[HSE06@PBE] Al4AsP3O16 in I-4: calculated band gap = 6.97 eV
[DFT (LDA)] ordered In0.5Al0.5Sb in P-4m2, neutral In monovacancy, 32-atom supercell, referenced to the pure elements (remark: doubtful): defect formation energy = 2.49 eV
[EAM (force field)] TaW in Cmme, (010) surface, 6.9 Å film: surface energy = 2.24 J/m²
[DFT-PBE] Nb2MnCoSb2 in R3m, Pt substituting for Co, 1 in 4: lattice constant a = 4.276 Å, lattice constant c = 20.69 Å, mean distance from the doped site to its 8 nearest neighbours = 2.715 Å, change in volume per atom = 2.250 %
[r2SCAN+D3(BJ)] ordered InSe0.5S0.5 in P-3m1, 2D sheet, 3 layers thick (remark: doubtful): ionization potential = 6.09 eV
[BLYP] Li in Im-3m: volume = 20.1 Å³ per atom [experimental value: volume = 21.61 Å³/atom (293 K, diffraction)]
[MACE-MPA-0 (machine-learned potential)] PtNi4 in C2/m: volume = 12.0 Å³ per atom
[DFT-PBEsol] ordered LiFeP0.5As0.5 in Cmm2, neutral Fe-on-P antisite defect, referenced to the elemental phases, 24 atoms per supercell, biaxial ε∥ = +1% in (110): defect formation energy = 4.07 eV
[HSE06@PBE] cubic CdS in F-43m: calculated band gap = 2.03 eV [experimental value: band gap = 2.4 eV (zincblende, 300 K, direct)]
[DFT-PBE] Hf4PtCd in C2/m, (100) face, 5.8 Å thick film: calculated band gap = 0.00 eV
[DFT-r2SCAN] Ti2NbCo8Al in Pmm2, Cu at the Co position (site 2 of 4), 1 in every 16 substituted (remark: doubtful): density of states within about 0.4 eV of the Fermi level = 1.015 states/eV per atom, spin polarisation near the Fermi level = -25.45 %, net spin moment of the cell = 17.92 μB, largest spin moment on one atom = 1.616 μB
[PBEsol+D3] InAl2BP4 in P3m1, (11-20) face, 5.6 Å thick film (remark: doubtful: it includes the strain energy of another functional's geometry): surface energy = 0.79 J/m²
[WC] hcp Cu in P63/mmc, (0001) surface, 16.5 Å film: work function = 4.88 eV [experimental value: Cu (Fm-3m): work function = 4.65 eV (clean metal electrode)]
[SevenNet-0 (machine-learned potential)] ZnO in F-43m: bulk modulus = 129 GPa [experimental value: ZnO (P63mc): bulk modulus = 141.4 GPa]
[MACE-MPA-0 (machine-learned potential)] V2AlC MAX phase in P63/mmc, (10-10) surface, 7.6 Å film: surface energy = 3.03 J/m²
[DFT (LDA)] ordered In0.4Ga0.6P0.4As0.6 in Imm2, (010) face, 8.1 Å thick film: ionization potential = 5.00 eV
[DFT (LDA)] In3AlGa2S3Se3, 2D sheet: mean in-plane Young's modulus of the sheet = 67.68 N/m
[DFT-PBE] Zr3CN2 in P-3m1, (10-10) face, 11.3 Å thick film: work function = 3.55 eV
[DFT-r2SCAN] Hf2ZrC3 in Immm, (001) surface, 14.6 Å film: work function = 3.62 eV
[DFT-PBEsol] TiAl2 in Cmmm, (100) face, 7.8 Å thick film: density of states within about 0.2 eV of the Fermi level = 0.756 states/eV per atom
[r2SCAN+D3(BJ)] Cs2PdC2 in P-3m1, B substituting for C, 1 in 12 (remark: doubtful): net spin moment of the cell = 1 μB, largest spin moment on one atom = 0.223 μB
[DFT-PBEsol] ordered Zn0.75Cd0.25As2 in C222: density = 5.791 g/cm³, mean distance to the nearest neighbour = 2.482 Å, lattice constant a = 10.71 Å, lattice constant b = 10.96 Å, lattice constant c = 4.433 Å, mean distance from Cd to its 4 nearest neighbours = 2.681 Å
[DFT-r2SCAN] ordered W0.8Mo0.2 in C2/m: density of states within about 0.4 eV of the Fermi level = 0.464 states/eV per atom
[DFT-PBE] ilmenite-type MgSnO3 in R-3: volume = 11.7 Å³ per atom
[SevenNet-0 (machine-learned potential)] HfNi2Sb in P63/mmc, (10-10) surface, 3.7 Å film: surface energy = 1.84 J/m²
[DFT-r2SCAN] Sc2In3AlN6 in Pm, Pb at the In position (site 2 of 3), 1 in every 6 substituted (remark: doubtful: the moment doesn't fit the electron count, so bands are partly filled on this k-mesh): net spin moment of the cell = 0.816 μB, largest spin moment on one atom = 0.167 μB
[DFT (LDA)] wurtzite GaSb in P6_3mc, (11-20) face, 8.6 Å thick film: ionization potential = 4.97 eV [experimental value: GaSb (F-43m): ionisation energy = 4.91 eV]
[PET-OMAD-S (machine-learned potential)] AgTaS3 in Cmcm, (110) face, 6.5 Å thick film: surface energy = 0.88 J/m²
[DFT-PBEsol] hcp Fe in P6_3/mmc, (11-20) face, 6.1 Å thick film (remark: doubtful): surface energy = 4.13 J/m² [experimental value: Fe (bcc, Im-3m): mean surface energy = 2.1 J/m²]
[HSE06@PBE] In2GaP3 in I-4m2: calculated band gap = 1.61 eV
[mBJ] AgCuS in Cmcm: calculated widest gap near the Fermi level = 0.647 eV, calculated gap between filled and empty levels = 0.647 eV [experimental value: AgCuS (room-temperature orthorhombic (beta), Cmc21): band gap = 0.9 eV (optical diffuse reflectance)]
[HSE06@PBE] rhombohedral InSe, 2D sheet, 1 monolayer: calculated band gap = 2.32 eV [experimental value: InSe (gamma, layered, R3m): optical gap = 1.9 eV (few layers, 2 layers, photoluminescence)]